Simulation summary

Formula; Symmetry; System; lab value; Method; Remark; Result
MoLa3O6; No. 148; Vac_La[0], 40-site supercell; -; HSE06; not the ground state; "theoretical maximum gap around the Fermi energy 1.745 eV; theoretical gap between the highest occupied and lowest unoccupied levels 1.745 eV; total spin magnetic moment of the cell 9 μ_B; largest on-site spin moment 1.799 μ_B"
MnCs2F5; No. 123; Mg_Mn, 1/4 substitution; -; r²SCAN50; not the ground state; "theoretical maximum gap around the Fermi energy 7.910 eV; theoretical gap between the highest occupied and lowest unoccupied levels 7.910 eV; total spin magnetic moment of the cell 11 μ_B; largest on-site spin moment 3.516 μ_B"
MgAg2SnS4; P-42m; Se substituting for S, 1 in 16; -; HISS; -; "theoretical maximum gap around the Fermi energy 2.137 eV; theoretical gap between the highest occupied and lowest unoccupied levels 2.137 eV"
alpha-TeO2; P41212; Ru substituting for Te, 1 in 8; undoped TeO2 (α, P41212): optical gap 3.75 eV; r2SCAN; doubtful; theoretical maximum gap around the Fermi energy 0.626 eV
CoAsO4; No. 30; Ir_Co, 1/4 substitution; -; DD-RSH-CAM; -; "theoretical maximum gap around the Fermi energy 2.641 eV; theoretical gap between the highest occupied and lowest unoccupied levels 2.641 eV"
ZnSnPb4Te6; No. 1; Sn_Pb[0] (site 4 of 4), 36-site supercell; -; B3PW91; -; "theoretical maximum gap around the Fermi energy 1.125 eV; theoretical gap between the highest occupied and lowest unoccupied levels 1.125 eV"
wolframite-type MgWO4; P2/c; Se substituting for W, 1 in 8; undoped MgWO4 (wolframite, monoclinic, P2/c): band gap 4.06 eV; HSE06; -; "theoretical maximum gap around the Fermi energy 4.382 eV; theoretical gap between the highest occupied and lowest unoccupied levels 4.382 eV"
GeCu2O4; No. 15; S_O, 1/16 substitution; -; GW (G0W0 from r²SCAN); -; "theoretical maximum gap around the Fermi energy 2.427 eV; theoretical gap between the highest occupied and lowest unoccupied levels 2.427 eV"
Sn2ZrHfS8; No. 12; Br_S (next to 1 Hf, 1 Sn and 1 Zr), 1/32 substitution; -; HSE06; -; "theoretical maximum gap around the Fermi energy 1.224 eV; theoretical gap between the highest occupied and lowest unoccupied levels 0.000 eV"
Zn3CdSTe3; No. 6; Vac_S[0] (next to 2 Cd and 2 Zn), 32-site supercell; -; PBEsol; -; "theoretical maximum gap around the Fermi energy 0.789 eV; theoretical gap between the highest occupied and lowest unoccupied levels 0.789 eV"
Zr3Ba2O8; No. 12; Vac_Ba[0], 26-site supercell; -; MS-B86bl; -; "theoretical maximum gap around the Fermi energy 3.107 eV; theoretical gap between the highest occupied and lowest unoccupied levels 0.829 eV"
LiSrCrF6; P312; neutral F interstitial, 27-atom cell; -; HSE06; doubtful; theoretical maximum gap around the Fermi energy 2.962 eV
Ga2MgSe2Te2; No. 1; Al_Mg, 1/5 substitution; -; r2SCAN; -; "theoretical maximum gap around the Fermi energy 1.840 eV; theoretical gap between the highest occupied and lowest unoccupied levels 0.000 eV"
Sn2ZrHf2S10; No. 8; Vac_S[0] (site 3 of 10), 30-site supercell; -; r²SCAN50+SOC; -; "theoretical maximum gap around the Fermi energy 1.794 eV; theoretical gap between the highest occupied and lowest unoccupied levels 1.424 eV"
AgCaAsO4; No. 63; As_Ag[0], 28-site supercell; -; r2SCAN; -; "theoretical maximum gap around the Fermi energy 1.153 eV; theoretical gap between the highest occupied and lowest unoccupied levels 1.153 eV"
MgZn6S3Te4; Cm; -; -; r2SCAN; -; "theoretical maximum gap around the Fermi energy 1.551 eV; theoretical gap between the highest occupied and lowest unoccupied levels 1.551 eV"